Simulation summary

Formula & Symmetry & Case & observed & Theory & Remark & Result \\
\hline
Li2V2Se3S & P3m1 & - & - & LDA & - & hole eff. mass (directional harmonic avg.) 1.228 m_e \\
HgMnSSe & P3m1 & - & - & PBEsol & not the ground state & magnetization M 1.24 μ_B/atom \\
TaZr$_4$N$_4$ & I4/m & (001) in-plane biaxial strain of +3% & - & PET-OMat-S (machine-learned potential) & - & V/N 13.6 A^3/atom \\
CoRu$_4$WMo$_2$ & C2/m & at the lattice parameters of Nb$_2$WRu$_4$Co & - & PBEsol & - & magnetization M 0.00 μ_B/atom \\
orthorhombic In$_2$Ba$_2$O$_5$ & - & uniaxial [010] strain of +2% & unstrained In2Ba2O5 (Ima2): volume 16.97 Å³/atom (diffraction) & SevenNet-0+D3(BJ) (machine-learned potential) & - & V/N 17.5 A^3/atom \\
MnFeNi4 & Pmmm & - & - & r²SCAN & doubtful: it includes the strain energy of another functional's geometry & E$_{form}$ -0.05 eV atom⁻¹ \\
In$_3$YLa$_2$Te$_6$ & C2/m & - & - & r²SCAN & - & calculated band gap E$_g$ 0.54 eV \\
Cu$_3$GeO$_4$ & I$\bar{4}$2m & - & - & HSEsol & - & largest on-site spin moment 0.612 Bohr magnetons \\
AgCO$_3$ & R$\bar{3}$c & (0001) in-plane biaxial strain of +3% & - & r²SCAN & - & strain along the (0001) plane normal -4.535 % \\
Al$_2$CoFe$_4$ & R$\bar{3}$m & at a pressure of 6 GPa & - & PBEsol & - & volumetric strain -3.086 % \\
Y$_4$N$_3$ & R$\bar{3}$m & at a pressure of 4 GPa & - & r²SCAN & - & V/N 16.8 A^3/atom \\
Al$_4$Cu$_3$Pt & P4/mmm & - & - & EAM (force field) & doubtful: it relaxed to a cell whose proportions differ from the given one's by over 8% & V/N 14.8 A^3/atom \\
SiI$_3$At & Pmn2$_1$ & at a pressure of 6 GPa & - & r²SCAN+D3(BJ) & - & m$_e$* 0.43 m_e \\
WVO4 & I41md & +3% uniaxial strain along [100] & - & PBEsol+DMFT & - & maximum PM-phase persistent d-shell moment 0.876 Bohr magnetons; instantaneous d-shell moment (maximum over sites) 1.763 Bohr magnetons; quasiparticle mass enhancement factor m*/m$_b$ 1.719 \\
AlGa$_2$NiIr$_2$Ti$_3$ & Amm2 & - & - & r²SCAN & - & E$_{form}$ -0.84 eV atom⁻¹ \\
BiPd$_5$ & Cmme & - & - & WC & - & DOS near E$_F$ (about ±0.4 eV) 0.828 states/eV per atom \\
SnNi$_7$ & P$\bar{6}$m2 & (0001) in-plane biaxial strain of -2.4% & - & PBEsol & - & DOS near E$_F$ (about ±0.2 eV) 1.491 states/eV per atom; spin polarization near E$_F$ -55.74 %; largest on-site spin moment 0.484 Bohr magnetons; strain energy 17.21 meV per atom; avg. in-plane stress (+ = tension) -10.47 GPa \\
Cu2CoI4 & Fmm2 & - & - & r²SCAN & - & magnetization M 0.00 μ_B/atom \\
AgSr$_2$O$_2$Br & R$\bar{3}$m & - & - & SevenNet-l3i5+D3(BJ) (machine-learned potential) & - & E$_{form}$ -2.09 eV atom⁻¹ \\
In$_2$Co & Cmc2$_1$ & at a pressure of 7.5 GPa & - & HSE06 & doubtful: it includes the strain energy of another functional's geometry & relative enthalpy ΔH vs. the Fddd polymorph 101.6 meV per atom \\
Mo2S3 & P21/m & +2.25% biaxial strain in the (001) plane & unstrained Mo2S3 (P21/m): density 5.806 g/cm³ (x-ray) & r²SCAN & - & a 6.279 Å; lattice parameter b 3.278 Å; unit-cell parameter c 8.580 Å; theoretical density 5.572 g/cm³; mean nearest-neighbor separation 2.384 Å; minimum first-shell distance around Mo 2.326 Å \\
ZrPb$_2$O$_2$Se$_2$ & I4/mmm & uniaxial [110] strain of +2% & - & HSE06 & - & avg. transverse strain ε$_T$ -0.454 % \\
MnPtO3 & R-3 & - & - & HSE06 & - & calculated band gap E$_g$ 2.63 eV \\
MnMg$_7$O$_8$ & P4/mmm & - & - & mBJ & - & calculated band gap E$_g$ 1.90 eV \\